PBE+D3(BJ) gives Pb substituting for In in InGaN2 (P-4m2) (at a (001) biaxial strain of -0.5% (ordered structure's axes), site fraction 1/8) a calculated gap between filled and empty levels of 0.000 eV.
TPSS gives TiMoS4 (P-6m2) a density of states within about 0.4 eV of the Fermi level of 0.210 states/eV per atom.
HSE06@PBE gives a sheet of W3S5Te (Cm) (1L nanosheet) (remark: doubtful) an ionization energy of 5.20 eV.
DFT (PBEsol) predicts that AgCdSb (F-43m) has a lattice constant a of 6.552 Å, a density of 8.079 g/cm³, a mean distance to the nearest neighbour of 2.837 Å and a shortest distance between two atoms of 2.837 Å.
DFT (PBE) predicts that the (100) Hf3Ti2N5 surface (C2/m) (thickness t = 4.5 Å) has a density of states within about 0.2 eV of the Fermi level of 0.520 states/eV per atom.
DFT (PBEsol) predicts that MnNiTiO4 (Imma) (remark: not the ground state) has a volume of 10.6 Å³ per atom.
DFT (r2SCAN) predicts that N substituting for C (site 2 of 6) in TiTa7Al2C6 (P3m1) (16.7% N) has a density of states within about 0.4 eV of the Fermi level of 0.346 states/eV per atom.
DFT (r2SCAN) predicts that Pb3SSe2 (Immm) has a volume of 28.5 Å³ per atom.
DFT (PBE) predicts that Fe2MoNi2 (C2/m) has a volume of 12.2 Å³ per atom.
PET-MAD-S 1.6 (machine-learned potential) gives the (001) gamma-lithium aluminate surface (thickness t = 9.4 Å) a surface energy of 1.83 J/m².
rev-vdW-DF2 predicts that the (010) Ga3Al2AsSb4 surface (Cm) (thickness t = 8.6 Å) has an electron affinity of 4.05 eV.
PET-MAD-S 1.6 (machine-learned potential) gives PtPdGeSi (Pmn21) a bulk modulus of 146 GPa.
r2SCAN+rVV10 predicts that the (010) TiGeO4 surface (Cmmm) (thickness t = 12.9 Å) has an ionization energy of 8.13 eV.
DFT (PBEsol) predicts that N substituting for C in SnSiC2 (P-4m2) (x_N = 25%) has a lattice constant a of 3.260 Å, a lattice constant c of 4.808 Å, a mean distance from the doped site to its 4 nearest neighbours of 2.050 Å and a change in volume per atom of -0.862 %.
DFT (PBEsol) gives the (11-20) In4NPAs2 surface (R3m) (thickness t = 6.1 Å) a mean distance to the nearest neighbour of 2.411 Å, a distance between the film's outermost nuclei of 4.934 Å and a shortest distance between two atoms of 2.079 Å.
HSE06@PBE predicts that the (110) zinc-blende aluminum arsenide surface (F-43m) (thickness t = 14.1 Å) has an ionization energy of 5.74 eV. Experimentally, AlAs (F-43m) has an ionisation energy of 6 eV.
DFT (PBE) gives the (11-20) Ga2PAs surface (P3m1) (thickness t = 3.9 Å) a calculated smallest direct gap of 1.885 eV. As measured, GaP0.5As0.5 (alloy, F-43m) has a smallest direct gap of 2.04 eV (polycrystal, 1e+17 carriers per cm³, 300 K, electroreflectance).
DFT (LDA) predicts that GeSiO4 (P321) (remark: doubtful: it includes the strain energy of another functional's geometry) has a formation energy of -2.39 eV per atom.
RPBE predicts that a (001) film of Fe (about 7 Å thick, with Mn for the outermost Fe) has a density of states within about 0.2 eV of the Fermi level of 1.123 states/eV per atom, a spin polarisation near the Fermi level of 26.92 % and a largest spin moment on one atom of 3.549 μB.
DFT (PBE) gives the neutral Al vacancy (14-fold site) in Ru2CoAl3 (Cmmm) (24-atom supercell) (remark: doubtful) a density of states within about 0.4 eV of the Fermi level of 0.849 states/eV per atom.
DFT (r2SCAN) gives RuCo2NiSi8 (P4/mmm) a density of states within about 0.4 eV of the Fermi level of 0.333 states/eV per atom.
DFT (LDA) gives ZrTiSi4 (F222) a density of states within about 0.4 eV of the Fermi level of 0.374 states/eV per atom.
DFT (PBEsol) predicts that the (010) Zr2NbCN2 surface (Imm2) (thickness t = 4.5 Å) has a work function of 2.77 eV.
DFT (LDA) predicts that a sheet of alpha-germanium selenide (Pnma) (layer count 3) has an ionization energy of 4.82 eV. As measured, GeSe (orthorhombic layered, Pnma) has an ionisation energy of 5.48 eV (XPS).
SevenNet-0 (machine-learned potential) predicts that F substituting for O in SnOS (P2_13) (sublattice concentration 1/16) has a substitution energy of -0.76 eV.
DFT (PBE) gives the neutral Si vacancy (site 1 of 2) in GeSi3O8 (Cmmm) (24-atom supercell) (remark: doubtful: the moment doesn't fit the electron count, so bands are partly filled on this k-mesh) a net spin moment of the cell of 3.656 μB and a largest spin moment on one atom of 0.317 μB.
HSE06@PBE gives a sheet of Ga6TeSe3S2 (Cm) (2 layers) a calculated smallest direct gap of 2.238 eV.
DFT (PBE) predicts that the (010) CuZnS2 surface (Pmc2_1) (thickness t = 6.5 Å) has a density of states within about 0.2 eV of the Fermi level of 0.917 states/eV per atom.
DFT (PBE) predicts that the (110) surface of ScTaFeCo (P4mm) (6.5 Å film) has a density of states within about 0.2 eV of the Fermi level of 0.920 states/eV per atom and a largest spin moment on one atom of 0.598 μB.
DFT (PBEsol) predicts that aluminum nitride (Fm-3m) has a calculated widest gap near the Fermi level of 4.546 eV and a calculated gap between filled and empty levels of 4.546 eV. In the lab, AlN (2H, P63mc) shows a band gap of 6.2 eV (300 K).
DFT (PBEsol) predicts that the (110) aluminum antimonide surface (F-43m) (thickness t = 6.6 Å) has an ionization energy of 4.97 eV. Measurements on it find an ionisation energy of 5.22 eV ((110) face).
optB88-vdW gives the neutral Mo vacancy (site 2 of 4) in Mo4S3Se4Te (P3m1) (48 atoms per supercell, pure elements as reference) (remark: doubtful: it includes the strain energy of another functional's geometry) a formation energy of 5.10 eV.